Computed values

DFT (r2SCAN) predicts that YGaAl2N4 in Cm has a vt (polycrystal) of 3.701 km/s and a Debye temperature derived from elastic moduli of 532.9 K. DFT (PBEsol) gives K2LiF3 in C2/c a Voigt–Reuss–Hill shear modulus of 18.17 GPa, an aggregate Young's modulus Y (VRH) of 45.69 GPa, a highest Gamma-point phonon wavenumber of the calculated cell of 402.0 1/cm, a Poisson's ratio (Voigt–Reuss–Hill average) of 0.257, a polycrystalline P-wave velocity of 4.717 km/s and a vt (polycrystal) of 2.696 km/s. PET-MAD-S 1.6+D3(BJ) (machine-learned potential) predicts that TaRuAs in F-43m has a bulk modulus of 200 GPa. r2SCAN+SOC predicts that Zr2InAs in R3m has a near-Fermi-level density of states (DOS, window half-width ≈ 0.2 eV) of 0.507 states/eV per atom and an average Fermi velocity of 3.909 10⁵ m/s. When LaAlO3 (R-3c) is measured, the band gap is 5.6 eV (single crystal, optical measurement). hybrid DFT (HSE06) gives rhombohedral perovskite lanthanum aluminate a calculated band gap of 5.32 eV. DFT (PBEsol) gives K2CN2 (potassium cyanamide) in C2/m a ΔHf of -0.53 eV per atom. When unstrained Bi2Se3 (R-3m) is measured, the volume is 28.38 Å³/atom (diffraction). r2SCAN+D3(BJ) gives rhombohedral bismuth selenide (-1.2% axial strain in the [11-20] direction) an average volume per atom of 28.9 Å³ per atom. LDA+SOC predicts that Na2MgSiTe4 in I-42m has a conduction-band effective mass of 0.32 m_0.